Calculated properties

## Al₈TaTi₃ (space group Imm2), ε_biax = +1% in the (010) plane
PBEsol results
electronic density of states near the Fermi level (within about 0.4 eV): 0.480 states/eV per atom
strain energy per atom: 2.160 meV/atom
average in-plane stress (tensile positive): 2.299 GPa

## ZrHfN₂ (space group P6̄m2), P6̄m2-ordered, unlike-pair fraction 50%
PBEsol results
electronic density of states near the Fermi level (within about 0.4 eV): 0.248 states/eV per atom
configurational energy relative to the ordered P6̄m2 structure containing 25% unlike pairs: -1.398 meV/atom

## Mo₃NbN₄ (space group C2/m), ε_biax = -0.5% in the (010) plane
r2SCAN results
electronic density of states near the Fermi level (within about 0.4 eV): 0.430 states/eV per atom

## W₃TaS₈ (space group Cm)
LDA results
remark: doubtful
electronic density of states near the Fermi level (within about 0.4 eV): 0.222 states/eV per atom

## NbSi₅C₆ (space group P3m1), ε_biax = +0.8% in the (0001) plane
GFN1-xTB (tight binding) results
electronic density of states near the Fermi level (within about 0.4 eV): 0.297 states/eV per atom
strain energy per atom: 2.046 meV/atom
average in-plane stress (tensile positive): 3.341 GPa

## RhRu₁₁ (space group Amm2), ε_biax = -1.2% in the (010) plane
r2SCAN+D3(BJ) results
electronic density of states near the Fermi level (within about 0.4 eV): 0.771 states/eV per atom
strain energy per atom: 8.868 meV/atom
average in-plane stress (tensile positive): -9.118 GPa

## CuPt₅Mn₆ (space group Pmmm), ε_biax = -1.6% in the (010) plane
PBE results
electronic density of states near the Fermi level (within about 0.4 eV): 0.613 states/eV per atom
spin polarization ratio near the Fermi energy: -18.96 %
maximum spin magnetic moment on a single atom: 3.790 μB
strain energy per atom: 2.792 meV/atom

## Nb₂Hf₃Se₁₀ (space group I4/mmm)
SCAN results
electronic density of states near the Fermi level (within about 0.4 eV): 0.742 states/eV per atom

## VTi₅O₁₀ (space group Amm2)
PBE results
electronic density of states near the Fermi level (within about 0.4 eV): 0.533 states/eV per atom
spin polarization ratio near the Fermi energy: 68.96 %
maximum spin magnetic moment on a single atom: 2.259 μB

## CoFe₆Mn (space group P4/mmm), P4/mmm-ordered, unlike-pair fraction 100%
LDA results
electronic density of states near the Fermi level (within about 0.4 eV): 1.217 states/eV per atom
spin polarization ratio near the Fermi energy: 19.47 %
maximum spin magnetic moment on a single atom: 2.261 μB

## CuSnCaO₃ (space group P4mm)
r2SCAN results
electronic density of states near the Fermi level (within about 0.4 eV): 0.285 states/eV per atom

## TiTa₂HfO₈ (space group Pm), P = 8 GPa
r2SCAN results
electronic density of states near the Fermi level (within about 0.4 eV): 0.345 states/eV per atom
spin polarization ratio near the Fermi energy: 38.66 %
maximum spin magnetic moment on a single atom: 0.596 μB

## α-Ti₃C₂Si, ε_biax = +2.4% in the (0001) plane
LDA results
electronic density of states near the Fermi level (within about 0.4 eV): 0.299 states/eV per atom
strain energy per atom: 17.30 meV/atom
average in-plane stress (tensile positive): 9.819 GPa

## TiPdHf (space group Pnma), P = 10 GPa
PBE results
electronic density of states near the Fermi level (within about 0.4 eV): 1.096 states/eV per atom

## Mo₃NbS₇Se (space group P3m1)
r2SCAN results
electronic density of states near the Fermi level (within about 0.4 eV): 0.189 states/eV per atom

## inverse trirutile WCr₂O₆, FM
PBE results
electronic density of states near the Fermi level (within about 0.4 eV): 0.164 states/eV per atom
spin polarization ratio near the Fermi energy: 66.20 %
maximum spin magnetic moment on a single atom: 2.299 μB
measured: WCr2O6 (P42/mnm): ordered moment 2.14 μB (for Cr, 4.2 K)

## PtHfSe₄ (space group P3̄m1)
r2SCAN+rVV10 results
electronic density of states near the Fermi level (within about 0.4 eV): 0.115 states/eV per atom

## CuCdZnO₃ (space group P4mm)
r2SCAN+rVV10 results
electronic density of states near the Fermi level (within about 0.4 eV): 0.275 states/eV per atom
spin polarization ratio near the Fermi energy: -5.85 %
maximum spin magnetic moment on a single atom: 0.272 μB

## Sn₆Cu₅Au (space group C2/m), uniaxial ε_[100] = +1.5%, ε_⊥ = 0
PBE results
electronic density of states near the Fermi level (within about 0.4 eV): 0.365 states/eV per atom
strain energy per atom: 1.745 meV/atom
tension-positive uniaxial stress: 1.658 GPa

## NbTiSi₄ (space group Pmma), ε_biax = -3% in the (001) plane
PBEsol results
electronic density of states near the Fermi level (within about 0.4 eV): 0.346 states/eV per atom
strain energy per atom: 33.17 meV/atom
average in-plane stress (tensile positive): -12.85 GPa

## nickel, FM
AM05 results
electronic density of states near the Fermi level (within about 0.4 eV): 1.488 states/eV per atom
spin polarization ratio near the Fermi energy: -68.98 %
maximum spin magnetic moment on a single atom: 0.680 μB
measured: Ni (Fm-3m): ordered moment 0.62 μB (for Ni, neutron scattering)

## Nb₄Ta₄SiCN₄ (space group C222)
r2SCAN results
electronic density of states near the Fermi level (within about 0.4 eV): 0.392 states/eV per atom

## NbTaCN (space group P3m1)
r2SCAN results
electronic density of states near the Fermi level (within about 0.4 eV): 0.476 states/eV per atom

## NiCoHfSi₂ (space group Cccm)
PBEsol results
electronic density of states near the Fermi level (within about 0.4 eV): 0.586 states/eV per atom